Compound & Symmetry & System & experiment & Functional & Remark & Result \\
\hline
MgCd2Te3 & P3m1 & +1.2% uniaxial strain along [11-20] & - & PBEsol & - & harmonic average of the effective mass of holes over crystal directions 0.236 mₑ; ΔE vs. the undeformed cell 0.525 meV per atom; uniaxial stress (tension positive) 0.446 GPa \\
C1 Ga1 & P6$_3$/mmc, no. 194 & - & - & LAK & - & density of states within about 0.2 eV of the Fermi energy 0.358 states/eV per atom \\
Ba2 O6 Pb1 Ti1 & P4/mmm, no. 123 & - & - & PBEsol & - & elastic stiffness constant C$_{33}$ 263.3 GPa; elastic stiffness constant C$_{44}$ 80.61 GPa; VRH Poisson's ratio 0.250; polycrystalline P-wave velocity 5.909 km s⁻¹; shear sound speed (polycrystalline) 3.412 km s⁻¹; Debye temperature from elastic constants 467.1 K \\
ordered Sn$_{0.5}$Ge$_{0.5}$Se & R-3m, no. 166 & +0.75% uniaxial strain along [1-100] & - & LDA & - & ΔE vs. the undeformed cell 0.321 meV per atom; uniaxial stress (tension positive) 0.572 GPa \\
Ru4Ge3Si & R3 & -0.5% biaxial strain in the (0001) plane & - & PBE & - & V/N 14.2 A^3/atom \\
Bi2 Fe1 O6 Ru1 & C2/m, no. 12 & - & - & HSE06 & - & net magnetization 0.60 μB/atom \\
cubic SRO & - & - & SrRuO3 (Pnma): volume = 12.08 Å³/atom (diffraction) & PBE & not the ground state & V/N 12.5 A^3/atom \\
K2ZnCrF7 & Imma & - & - & PBE+U & - & ΔH$_f$ -3.00 eV/atom \\
ordered WTiSe$_{3.5}$Te$_{0.5}$ & P3m1, no. 156 & - & - & vdW-DF-C09 & doubtful: it includes the strain energy of another functional's geometry & ΔH$_f$ -0.71 eV/atom \\
As1 Ga3 Sb2 & I-4m2, no. 119 & +3% biaxial strain in the (001) plane & - & LAK & - & mean in-plane normal stress in the tension-positive convention 2.636 GPa \\
vanadium pentasulfide & I4/mmm, no. 139 & - & - & revPBE & - & density of states within about 0.2 eV of the Fermi energy 0.655 states/eV per atom \\
Au1 Pd1 Sn8 & C222, no. 21 & +3% biaxial strain in the (100) plane, other dimensions held & - & PBE & - & mean in-plane normal stress in the tension-positive convention 2.901 GPa \\
Hf1 Se4 V1 & Pc, no. 7 & - & - & MACE-MPA-0 (machine-learned potential) & - & ΔH$_f$ -0.80 eV/atom \\
Ag3 Co3 Sn2 & Pmm2, no. 25 & -1% biaxial strain in the (100) plane & - & PBE & - & density of states within about 0.2 eV of the Fermi energy 1.051 states/eV per atom; spin polarization around the Fermi energy -63.55 %; ΔE vs. the undeformed cell 1.152 meV per atom; mean in-plane normal stress in the tension-positive convention -1.021 GPa \\
Ba1 Sn5 & P6/mmm, no. 191 & - & - & MACE-MPA-0 (machine-learned potential) & - & lowest zone-centre optic mode frequency (negative when imaginary) 38.46 cm^-1 \\
titanium dioxide & P3$_1$21, no. 152 & -0.5% uniaxial strain along [0001] & unstrained TiO2 (P42/mnm): volume = 10.38 Å³/atom (diffraction) & WC & - & V/N 19.5 A^3/atom \\
SiO2 & P6222 & +3% uniaxial strain along [0001] & unstrained SiO2 (P42/mnm): optical gap = 8.75 eV (single crystal, 290 K, optical absorption threshold) & PBE+D3(BJ) & - & calculated lowest direct bandgap 5.953 eV \\
ordered GaAs$_{0.4}$Sb$_{0.6}$ & R3m, no. 160 & +2% biaxial strain in the (0001) plane & - & PBEsol & - & ΔE vs. the undeformed cell 7.513 meV per atom; mean in-plane normal stress in the tension-positive convention 2.314 GPa \\
Ta2Sb & P63/mmc & - & - & SCAN & - & ΔH$_f$ 0.21 eV/atom \\
Li5 O5 V1 & C2/c, no. 15 & - & - & r2SCAN & - & maximum local spin moment 0.000 Bohr magnetons \\
Lu2SiGe & Pmn21 & - & - & SevenNet-l3i5 (machine-learned potential) & - & ΔH$_f$ -0.79 eV/atom \\
Ba1 Bi2 Mg2 & P-3m1, no. 164 & +3% biaxial strain in the (0001) plane, other dimensions held & - & PBE & without LO-TO splitting & highest Γ-point phonon frequency 211 cm^-1 \\
Al1 Na1 Te2 & I4/mcm, no. 140 & +4.5% uniaxial strain along [100], other dimensions held & - & SCAN & - & electron effective mass m* 0.32 mₑ \\
GST & P1, no. 1 & P1 order with 56% unlike pairs & - & PBE & - & energy relative to the ordered Cm structure -0.909 meV per atom \\